Simulation summary

formula; space group; method; remark; result; measured
Ba2AuSi; No. 63; DFT-r2SCAN; -; "Re(ε) at 633 nm 0.67; ε″(633 nm) 7.3"; -
Fe2NiAl; No. 216; DFT-r2SCAN; -; "mean atoms-in-molecules (AIM) basin volume for Fe 12.8 Å³; mean atoms-in-molecules (AIM) basin volume for Ni 14.8 Å³; mean atoms-in-molecules (AIM) basin volume for Al 6.0 Å³"; -
CoPuBr6; No. 12; r2SCAN+U+rVV10; -; electron effective mass along a direction 4° from [001] 12 m_0; -
Ni6Ga8Si; No. 148; DFT-r2SCAN; -; "n(Ni 3d) per atom summed over filled states 8.9; nickel 3d band centre (filled states only, Fermi level at zero) -2.48 eV; n(Ga 4s) per atom summed over filled states 1.1; gallium 4s band centre (filled states only, Fermi level at zero) -7.38 eV; n(Ga 4p) per atom summed over filled states 2.3; gallium 4p band centre (filled states only, Fermi level at zero) -4.37 eV"; -
TaVNiPt; No. 47; DFT-r2SCAN; -; "unscreened free-carrier plasma energy ħω_p 5.63 eV; lowest principal unscreened plasma frequency 5.55 eV; lowest volume plasmon energy E_p 15.22 eV; localised surface plasmon Q factor (−ε_1/ε_2) for 633 nm light 0.29; fraction of incident sunlight absorbed by an opaque specimen 36 %; luminous transmittance of a 10 nm thick film 19 %"; -
MgRhGa; I4mm; DFT-r2SCAN; -; calculated band gap E_g 0.00 eV; -
Rh12ZnB6; No. 204; DFT-r2SCAN; -; "shear modulus 72.2 GPa; Young's modulus of elasticity 196 GPa; Poisson's ratio σ 0.36; crystallographic density D_x 10.4 g/cm³; K 233 GPa; universal elastic anisotropy index 0.01"; -
YbCuGe; No. 194; DFT-r2SCAN; -; Fermi-level density of states g(E_F) in the presence of SOC 2.43 per eV per atom; -
BaLa4Mn5O15; C2/m; DFT-HSE06; -; calculated band gap E_g 0.00 eV; -
AlAsO4; No. 20; DFT-r2SCAN; -; bulk modulus B 15 GPa; AlAsO4 (low-quartz type, P3121): bulk modulus = 36 GPa (single crystal, single-crystal X-ray diffraction in diamond-anvil cell)
Mn7FeO10Cl3; No. 225; r2SCAN+U; -; "shear modulus 56.1 GPa; Young's modulus of elasticity 148 GPa; Poisson's ratio σ 0.32; crystallographic density D_x 4.13 g/cm³; K 136 GPa; universal elastic anisotropy index 0.00"; -
KAgTeBr6; No. 149; r2SCAN+rVV10; -; "Te-site V_zz -0.075 ×10²¹ V/m²; asymmetry parameter of the electric field gradient at Te 0.08; Br-site V_zz 36.6 ×10²¹ V/m²; asymmetry parameter of the electric field gradient at Br 0.33; size of the Br NMR quadrupolar coupling C_Q 273 MHz; frequency of the uppermost Br NQR line 139 MHz"; -
Ca2Ru2Ge2C; C2/m; DFT-r2SCAN; -; "C44 62.7 GPa; C55 47.0 GPa; C66 49.3 GPa; C15 11.8 GPa; C25 9.9 GPa; C35 -14.5 GPa"; -
Mn4CoNi3Ge4; No. 6; DFT-r2SCAN; metallic, and in good metals electrons carry most of the heat; "K/μ 2.18; v_l 4.95 km s⁻¹; S-wave velocity V_S 2.64 km s⁻¹; mean sound velocity v_m 2.95 km s⁻¹; Debye temperature (Θ_D) 371 K; κ_min 1.0 W m-1 K-1"; -
Ba2CeAg2Se5; C2/m; r2SCAN+rVV10; -; "hull distance 0.0 meV per atom; cohesion energy 4.47 eV atom⁻¹; crystallographic density D_x 6.06 g/cm³"; -
InRhI6; No. 5; r2SCAN with spin–orbit coupling; -; r2SCAN band gap with spin-orbit coupling 1.27 eV; -
Ba2RuAuN; P4/mmm; r2SCAN+rVV10; -; "imaginary part of the interband dielectric function at 3 eV 6.8; imaginary part of the interband dielectric function at 5 eV 5.3"; -
PbHfGeO5; No. 15; DFT-r2SCAN; -; "hole effective mass along b 0.74 m_0; hole eff. mass (20° from bc-plane normal) 1.1 m_0; hole effective mass m_h* at 20° from [001] 2.4 m_0"; -
Zr3TiGa2; No. 65; DFT-r2SCAN; -; volume per atom 19.3 Å³/atom; -
C6H6Br2; No. 154; r2SCAN with spin–orbit coupling; -; "spin splitting of the valence band 7 meV; k-linear spin-splitting coefficient of the valence band 0.12 eV Å; conduction-electron spin splitting 2 meV"; -
Sc6Rh5Ga; No. 71; DFT-r2SCAN; -; "imaginary part of the interband dielectric function at 3 eV 8.1; imaginary part of the interband dielectric function at 5 eV 12"; -
NiPdPtAu; P4mm; DFT-r2SCAN; -; "Re(ε) at 633 nm -15; ε″(633 nm) 21"; -
Cs3Cd2PuBr9; No. 164; r2SCAN+rVV10; -; formation enthalpy -1.64 eV atom⁻¹; -
C2H9GeNO; No. 62; r2SCAN with spin–orbit coupling; -; "spin splitting of the valence band 0.00 meV; k-linear spin-splitting coefficient of the valence band 0.00 eV Å; conduction-electron spin splitting 0.00 meV; CB spin-splitting coefficient α 0.00 eV Å"; -